Rb2PdCl4 (P4/mmm): theory against experiment

### Lattice constant c
| source | value | notes |
|---|---|---|
| DFT-PBEsol | 4.311 Å | calculated |
| DFT-PBE | 4.445 Å | calculated |
| expt. | 4.356 Å | single crystal, single-crystal X-ray diffraction |

### Lattice constant a
| source | value | notes |
|---|---|---|
| DFT-PBEsol | 7.144 Å | calculated |
| DFT-PBE | 7.349 Å | calculated |
| expt. | 7.27 Å | tetragonal, X-ray diffraction |
| expt. | 7.242 Å | single crystal, single-crystal X-ray diffraction |